According to r²SCAN, SiZrN₂ (space group P4/mmm, tetragonal) has a lowest optical phonon frequency at Γ (imaginary shown as negative) of -417.1 1/cm.
According to MACE-MPA-0 (machine-learned potential), WTaGe2Si2 (space group P4mm) has a lowest optical phonon frequency at Γ (imaginary shown as negative) of 93.17 1/cm.
According to GGA-PBEsol, W₂AlN (space group P6₃/mmc, hexagonal) has a lowest optical phonon frequency at Γ (imaginary shown as negative) of 15.36 1/cm.
According to GGA-PBEsol, ordered Sc₀.₅In₀.₅N (space group P4/mmm, tetragonal) (-0.5% uniaxial strain along [100]) has a lowest optical phonon frequency at Γ (imaginary shown as negative) of 151.3 1/cm.
At the GGA-PBEsol level, Al₃AsSb₂ (space group P3m1, trigonal) (-3% biaxial strain in the (10-10) plane) shows a lowest optical phonon frequency at Γ (imaginary shown as negative) of 37.57 1/cm.
According to r²SCAN, fluorite-type SrF₂ has a lowest optical phonon frequency at Γ (imaginary shown as negative) of 221.7 1/cm and a mean electronic dielectric constant ε∞ of 2.159. In experiments on it, the electronic permittivity is 2.07 (fluorite).
According to GGA-PBEsol, CdZnHg₂Te₄ (space group P4̄2m, tetragonal) (+2% uniaxial strain along [001]) has a lowest optical phonon frequency at Γ (imaginary shown as negative) of 18.22 1/cm.
At the MACE-MPA-0 (machine-learned potential) level, AgPb₃ (space group Pm3̄m, cubic) shows a lowest optical phonon frequency at Γ (imaginary shown as negative) of 31.89 1/cm.
At the GGA-PBEsol level, Mg₂Zn₂S₃Se (space group P3m1, trigonal) shows a lowest optical phonon frequency at Γ (imaginary shown as negative) of 39.04 1/cm.
According to GGA-PBE, Fe3ZnN (space group Pm-3m) has a lowest optical phonon frequency at Γ (imaginary shown as negative) of 175.7 1/cm.
According to GGA-PBE, ordered Hg₀.₅Zn₀.₅Se (space group P3m1, trigonal) has a lowest optical phonon frequency at Γ (imaginary shown as negative) of 24.31 1/cm.
According to GGA-PBEsol, CrVCN (space group P4/mmm, tetragonal) has a lowest optical phonon frequency at Γ (imaginary shown as negative) of 118.5 1/cm.
At the GGA-PBE level, TaO2F (space group P4/mmm) (-3.6% uniaxial strain along [001], other dimensions held) shows a lowest optical phonon frequency at Γ (imaginary shown as negative) of -130.3 1/cm.
According to r2SCAN+D3(BJ), tetragonal BaTiO₃ (+2.4% biaxial strain in the (100) plane, other dimensions held) has a lowest optical phonon frequency at Γ (imaginary shown as negative) of -230.8 1/cm.
At the GFN1-xTB (tight binding) level, zinc-blende GaAs (+1.5% uniaxial strain along [110]) shows a lowest optical phonon frequency at Γ (imaginary shown as negative) of 206.4 1/cm.
At the GGA-PBEsol level, AgAu₂Ga (space group F4̄3m, cubic) shows a lowest optical phonon frequency at Γ (imaginary shown as negative) of 97.57 1/cm.
According to GGA-PBE, tetragonal PbTiO3 (space group P4mm) has a lowest optical phonon frequency at Γ (imaginary shown as negative) of 94.93 1/cm.
At the DFT-LDA level, C11b NbSi2 (space group I4/mmm) (+0.5% biaxial strain in the (001) plane) shows a lowest optical phonon frequency at Γ (imaginary shown as negative) of 260.9 1/cm.
According to PET-OMAD-S (machine-learned potential), CdHgS2 (space group P3m1) has a lowest optical phonon frequency at Γ (imaginary shown as negative) of 28.81 1/cm.
At the SevenNet-0 (machine-learned potential) level, Pr₂CuS₄ (space group I4/mmm, tetragonal) shows a lowest optical phonon frequency at Γ (imaginary shown as negative) of -82.21 1/cm.
According to GGA-PBEsol, WMoO6 (space group P21) (+1.6% biaxial strain in the (001) plane) has a lowest optical phonon frequency at Γ (imaginary shown as negative) of 37.44 1/cm.
At the PET-MAD-S 1.6 (machine-learned potential) level, PbSnC₂ (space group P3m1, trigonal) shows a lowest optical phonon frequency at Γ (imaginary shown as negative) of 56.23 1/cm.
According to GGA-PBEsol, In₃AlGa₂N₆ (space group P31m, trigonal) has a lowest optical phonon frequency at Γ (imaginary shown as negative) of 112.0 1/cm.
At the GGA-PBEsol level, Li₂HCl (space group R3̄m, rhombohedral) shows a lowest optical phonon frequency at Γ (imaginary shown as negative) of 219.4 1/cm and a mean electronic dielectric constant ε∞ of 3.509.
According to GGA-PBE, ordered Mg₀.₅Hg₀.₅O (space group P3m1, trigonal) has a lowest optical phonon frequency at Γ (imaginary shown as negative) of 46.38 1/cm.
At the r²SCAN level, rock-salt LiBr (space group Fm3̄m, cubic) (+5.4% shear strain between [001] and [110]) shows a lowest optical phonon frequency at Γ (imaginary shown as negative) of 155.7 1/cm, a mean electronic dielectric constant ε∞ of 3.218 and a long-wavelength refractive index n∞ averaged over polarisation directions of 1.794. In experiments on unstrained LiBr (Fm-3m), the electronic permittivity is 3.04 and the refractive index is 1.784 (at 589.3 nm).
At the PET-OMAD-S (machine-learned potential) level, CdBe₅Se₆ (space group P3m1, trigonal) shows a lowest optical phonon frequency at Γ (imaginary shown as negative) of 35.08 1/cm.
According to PET-OMat-S (machine-learned potential), cubic double perovskite Sr₂ZnWO₆ (at 4 GPa) has a lowest optical phonon frequency at Γ (imaginary shown as negative) of -142.2 1/cm.
According to DFT-LDA, TiTaRu₂ (space group Fm3̄m, cubic) (at 12 GPa) has a lowest optical phonon frequency at Γ (imaginary shown as negative) of 184.7 1/cm.
According to DFT-LDA, CuAu-I-type GaSb₀.₅As₀.₅ (+1.6% biaxial strain in the (110) plane, other dimensions held) has a lowest optical phonon frequency at Γ (imaginary shown as negative) of 64.88 1/cm.
At the SevenNet-l3i5 (machine-learned potential) level, ZnSiN₂ (space group R3m, rhombohedral) shows a lowest optical phonon frequency at Γ (imaginary shown as negative) of 167.4 1/cm.
According to GGA-PBEsol, ordered Cd₀.₅Hg₀.₅Te (space group P4̄m2, tetragonal) (+2% uniaxial strain along [100]) has a lowest optical phonon frequency at Γ (imaginary shown as negative) of 23.98 1/cm.